Simulation summary

Formula & Symmetry & Case & Functional & Remark & Result & measured \\
\hline
cubic perovskite BTO & - & +1.5% isotropic strain within the (110) plane & CHGNet 0.3.0 (machine-learned potential) & - & energy relative to the unstrained structure 5.515 meV atom⁻¹; average in-plane normal stress (+ tensile, − compressive) 4.378 GPa & - \\
AlB$_3$N$_2$P$_2$ & Cm, monoclinic & - & PBE+D3(BJ) & - & volume 12 Å³/atom & - \\
GaPO$_4$ (gallium orthophosphate) & I-4, tetragonal & - & BLYP & - & theoretical band-gap energy 4.6 eV & GaPO4 (P3121): band gap = 7.1 eV \\
Zr6PtZn & Pm-3 & - & SevenNet-0 (machine-learned potential) & - & volume 21 Å³/atom & - \\
rock-salt cesium bromide & - & - & GW (G0W0 from PBE) & - & theoretical min. direct gap 6.568 eV & CsBr (Pm-3m): band gap = 7.3 eV \\
SrH2GeO4 & I-42d & - & r²SCAN & - & volume 11 Å³/atom & - \\
TiO$_2$ (titania) & P4$_2$/mnm, tetragonal & same cell size and shape as GeO$_2$ & LDA & - & static dielectric constant κ 73 & unstrained TiO2 (rutile, P42/mnm): static permittivity = 85 (ceramic) \\
YSc$_3$AlInAs$_6$ & Pmm2, orthorhombic & - & SevenNet-l3i5 (machine-learned potential) & without LO-TO splitting & highest-frequency Γ mode without LO–TO splitting 249 cm^-1 & - \\
cerium hafnium oxide (Ce$_3$HfO$_8$) & P4/mmm, tetragonal & - & LAK & doubtful & electron effective mass m* 7.13 m₀ & - \\
SnSiO4 & Cmmm & +1.5% biaxial strain in the (010) plane & rigid-ion Morse (force field) & - & volume 10 Å³/atom & - \\
AgHgAsO3 & Cc & - & PBEsol & - & theoretical min. direct gap 1.689 eV & - \\
TaNbW2S4Se4 & P-6m2 & -0.8% biaxial strain in the (0001) plane & PBE+D3(BJ) & - & volume 19 Å³/atom & - \\
GeSi$_5$ & C2/m, monoclinic & - & LDA & - & volume 20 Å³/atom & - \\
Ga4SeS3 & P3m1 & +1.5% biaxial strain in the (0001) plane, other dimensions held & PBEsol+D3 & - & electron effective mass m* 0.16 m₀ & - \\
zirconium tantalum carbide (ZrTaC$_2$) & P4/mmm, tetragonal & - & PBE & - & elastic stiffness c13 115.2 GPa; elastic stiffness c33 626.1 GPa; elastic stiffness c44 186.8 GPa; ν (Hill average) 0.203; longitudinal sound speed in the polycrystalline material 7.317 km s⁻¹; transverse wave speed c$_T$ in a polycrystalline solid 4.465 km s⁻¹ & - \\
Fe (iron) & I4/mmm, tetragonal & - & MEAM (force field) & - & volume 12 Å³/atom & Fe (Im-3m): volume = 11.73 Å³/atom (diffraction) \\
SiGe & R3m & +0.5% biaxial strain in the (0001) plane & PBEsol & - & lattice constant a 7.875 Å; c lattice constant 9.584 Å; crystal density 3.899 g/cc; ⟨d$_{NN}$⟩ 2.387 Å; smallest first-neighbour distance of silicon 2.374 Å; maximum first-shell Si–neighbour separation r$_{max}$ 2.407 Å & - \\
InNbO$_4$ (indium niobate) & Cmmm, orthorhombic & - & GW (G0W0 from PBEsol) & - & theoretical band-gap energy 3.5 eV & - \\
GeBi$_2$S$_2$Te$_2$ & R-3m, rhombohedral & - & r2SCAN+rVV10 & - & DOS near E$_F$ (about ±0.2 eV) 0.041 states/eV per atom & - \\
alpha-quartz silicon dioxide & - & - & PBE+D4 & - & volume 13 Å³/atom & volume = 12.62 Å³/atom (diffraction) \\
Li2NbAsO6 & R3 & +3% uniaxial strain along [0001] & PBE & doubtful & electron effective mass m* 1.06 m₀ & - \\
Fe$_4$AsP & P4mm, tetragonal & - & revPBE & doubtful: it includes the strain energy of another functional's geometry & formation energy per atom -0.1 eV atom⁻¹ & - \\
SnSiC2 & P63mc & - & PBE & - & compression modulus 158 GPa & - \\
nickel rhenium oxide (Ni$_2$ReO$_6$) & P4$_2$/mnm, tetragonal & - & PBE+U & - & magnetic moment per atom 0.3 μB per atom & - \\